Computed values

Compound	Symmetry	System	Theory	Result	expt.
Fe$_{3}$Ni$_{5}$Pt$_{4}$	#47	-1.2% uniaxial strain along [001]	EAM (force field)	V/N 12.0 Å3/atom	-
LaLuO3	P3m1	+1.5% biaxial strain in the (0001) plane	PBE+D3(BJ)	V/N 14.8 Å3/atom	-
CrNdSb$_{3}$	#57	-	PBE	formation enthalpy -0.46 eV per atom	-
α-quartz BeF2	P3121	-0.75% biaxial strain in the (0001) plane	MACE-MPA-0+D3(BJ) (machine-learned potential)	V/N 11.6 Å3/atom	unstrained BeF2 (P3121): volume 11.21 Å³/atom (100 K, diffraction)
Ir3Ge7-type Mo$_{3}$Sb$_{7}$	-	-	PET-OMAD-S (machine-learned potential)	V/N 21.5 Å3/atom	-
Na2CuClBr2	P3m1	-	LDA	V/N 20.7 Å3/atom	-
AlO$_{6}$Pb$_{2}$Ta	#123	-	PBE	calculated VBM–CBM gap 1.51 eV	-
F$_{2}$OPb$_{2}$	#12	-	rev-vdW-DF2	V/N 20.4 Å3/atom	F2OPb2 (P42/nmc): volume 19.02 Å³/atom (diffraction)
TiWCN	P3	at 5 GPa	WC	calculated VBM–CBM gap 0.00 eV	-
ordered Hf$_{0.75}$Zr$_{0.25}$Se$_{2}$	#38	-	SevenNet-0 (machine-learned potential)	bulk modulus B 95 GPa	-
Ba2TiVO6	P4/mmm	-	r2SCAN	a-axis length 3.960 Å; unit-cell edge length c 7.969 Å; calculated density 6.239 g/cm3; mean nearest-neighbor separation 2.141 Å; distance from vanadium to the closest atom in its first coordination shell 1.970 Å; first-shell V bond distance (max.) 1.980 Å	-
O$_{3}$PbSn$_{2}$	#11	-	PBE	calculated direct band gap 1.474 eV	-
ordered TiSi$_{0.5}$Ge$_{0.5}$	#51	+1.5% biaxial strain in the (100) plane	PBEsol	density of states within about 0.2 eV of the Fermi energy 0.459 states/eV per atom; E$_{strain}$ 1.476 meV/atom; avg. in-plane stress (+ = tension) 1.516 GPa	-
Cl$_{2}$N$_{2}$Pb$_{2}$Si	#12	at 2 GPa	HSE06	calculated direct band gap 3.357 eV	-
CoPtSn$_{4}$	#123	-	RPBE	C$_{33}$ 156.7 GPa; C$_{44}$ 32.10 GPa; Poisson's ratio (Hill) 0.325; v$_{L}$ (polycrystal) 3.949 km s⁻¹; polycrystalline transverse sound velocity 2.012 km s⁻¹; Debye temperature (elastic) 238.9 K	-
AgLiS$_{6}$Ta$_{2}$	#65	at 1.5 GPa	rev-vdW-DF2	V/N 19.7 Å3/atom	-